formula, symmetry, case, measured, method, remark, result
rock-salt CsH, -, -, -, GGA-PBE, without LO-TO splitting, highest phonon wavenumber at q = 0 (without LO–TO splitting) 353 cm^-1
Ca4Te3S, Pm-3m, -, -, PET-OMAD-S (machine-learned potential), -, atomic volume 29 Å³/atom
InAl2NAs2, I-4m2, -, -, PET-OMat-S (machine-learned potential), -, lowest optical phonon frequency at Γ (imaginary shown as negative) 56.84 cm^-1
orthorhombic OsB2, Pmmn, -, "resistivity = 36 μΩ cm (orthorhombic, ceramic, 300 K, four-probe ac resistivity)", GGA-PBEsol, -, bulk resistivity at room temperature 25 micro-ohm cm
WRe, Pm-3m, -, -, LDA, doubtful, average electron speed at the Fermi level 6.071 10⁵ m/s
cubic ZnTe, -, -, "bulk modulus = 52.8 GPa (zincblende, low-temperature limit)", LDA, -, K_0 56 GPa
Mo3Ti, Pm-3n, -, -, r²SCAN, -, electronic density of states near the Fermi level (within about 0.2 eV) 0.904 states/eV per atom; modulus of rigidity (Hill average) 71.69 GPa; Hill Young's modulus E_H 194.4 GPa; elastic modulus C11 420.1 GPa; elastic modulus C12 127.5 GPa; elastic modulus C44 42.52 GPa
Al2NP, R-3m, -, -, GGA-PBEsol, -, "elastic modulus C13 104.8 GPa; elastic modulus C33 319.5 GPa; elastic modulus C44 77.57 GPa; Poisson's ratio from the Hill-averaged bulk and shear moduli 0.336; speed of sound (longitudinal, polycrystalline) 8.033 km/s; v_t (polycrystal) 3.989 km/s"
zinc-blende GaP, -, -, "band gap = 2.24 eV (sphalerite, 298 K)", GGA-PBEsol, -, theoretical VBM–CBM gap 1.5 eV
MgGeN2, P3m1, (0001)-plane biaxial strain: +1.5%, -, r2SCAN+D3(BJ), -, "strain-induced change in total energy 5.580 meV/atom; average in-plane normal stress (+ tensile, − compressive) 4.949 GPa"
NbIn, I41/amd, -, -, GGA-PBEsol, -, E_form 0.1 eV atom⁻¹
GaAl2NP2, P3m1, -, -, GGA-PBEsol, -, atomic volume 17 Å³/atom
NaNGeO, R3m, -, -, vdW-DF2, -, theoretical VBM–CBM gap 0.5 eV
stishovite (SiO2), P42/mnm, -, -, r²SCAN, -, m_h* (harmonic average over directions) 1.237 m_0
TaVN, P4/nmm, -, -, r²SCAN, -, bulk resistivity at room temperature 15 micro-ohm cm
Hf2Li, I4/mmm, -, -, r²SCAN, -, electronic density of states near the Fermi level (within about 0.2 eV) 0.516 states/eV per atom; average electron speed at the Fermi level 4.086 10⁵ m/s; modulus of rigidity (Hill average) 29.69 GPa; Hill Young's modulus E_H 73.87 GPa; elastic modulus C11 146.3 GPa; elastic modulus C12 26.13 GPa
TiSiC2, P-4m2, -, -, GW (G0W0 from PBE), -, theoretical VBM–CBM gap 1.2 eV
wurtzite MgSe, -, (0001)-plane biaxial strain: -1%, -, PET-OMat-S+D3(BJ) (machine-learned potential), -, "strain-induced change in total energy 1.246 meV/atom; average in-plane normal stress (+ tensile, − compressive) -0.777 GPa"
L12 AlCu3, Pm-3m, -, -, GGA-PBEsol, -, K_0 150 GPa
BeHgS2, P3m1, -, -, GGA-PBEsol, doubtful, ε_s 13
NaCuSi, P63/mmc, -, -, GGA-PBE, doubtful: it includes the strain energy of another functional's geometry, E_form 0.2 eV atom⁻¹
NbRuAl2, I-4m2, -, -, r2SCAN+SOC, -, atomic volume 15 Å³/atom
rock-salt HfN, Fm-3m, -, volume = 11.53 Å³/atom (diffraction), GGA-PBE, -, atomic volume 12 Å³/atom
NiAs-type SnCu, -, -, -, vdW-DF2, -, electronic density of states near the Fermi level (within about 0.2 eV) 0.372 states/eV per atom; average electron speed at the Fermi level 10.54 10⁵ m/s
ZnHgTe2, P-4m2, -, -, PET-OMAD-S (machine-learned potential), -, "modulus of rigidity (Hill average) 16.52 GPa; Hill Young's modulus E_H 44.12 GPa; highest zone-center phonon frequency of the computed cell 172.6 cm^-1; ZnTe–HgTe mixing energy (F-43m endmembers as reference) 10.93 meV/atom; Poisson's ratio from the Hill-averaged bulk and shear moduli 0.335; speed of sound (longitudinal, polycrystalline) 3.099 km/s"
hcp Y, -, -, -, GGA-PBEsol, without LO-TO splitting, highest phonon wavenumber at q = 0 (without LO–TO splitting) 153 cm^-1
α-Al, -, -, "shear modulus = 26 GPa (bulk), Young's modulus = 69 GPa (wire), C11 = 112 GPa (single crystal, 293 K), C12 = 62 GPa (fcc, single crystal, 298 K)", GGA-PBEsol, -, electronic density of states near the Fermi level (within about 0.2 eV) 0.384 states/eV per atom; average electron speed at the Fermi level 14.91 10⁵ m/s; modulus of rigidity (Hill average) 35.39 GPa; Hill Young's modulus E_H 92.94 GPa; elastic modulus C11 122.6 GPa; elastic modulus C12 63.04 GPa
FeSi-type OsSi, P213, -, band gap = 0.34 eV (cubic), GW (G0W0 from PBE), -, theoretical minimum direct energy gap 0.893 eV
rock-salt LaTe, Fm-3m, -, bulk modulus = 55 GPa, GGA-PBEsol, -, K_0 62 GPa
B1 ScAs, -, (001)-plane biaxial strain: -1%, -, PW91, -, electronic density of states near the Fermi level (within about 0.2 eV) 0.134 states/eV per atom
TiMo2Pt, P42/mmc, -, -, GGA-PBEsol, -, atomic volume 15 Å³/atom
zinc-blende AlAs, -, +1.5% axial strain in the [111] direction, "unstrained AlAs (zincblende, F-43m): smallest direct gap = 3.02 eV (300 K, earlier measurement quoted from literature)", GGA-PBE, -, theoretical minimum direct energy gap 1.639 eV